DFT results

| Crystal | Symmetry | Theory | Volume [Å³/atom] | experiment |
|---|---|---|---|---|
| γ-tungstic oxide | - | r²SCAN+U | 13.3 | volume 13.22 Å³/atom (diffraction) |
| Ca6AgIn2 | P42/mnm | r2SCAN meta-GGA | 31.4 | - |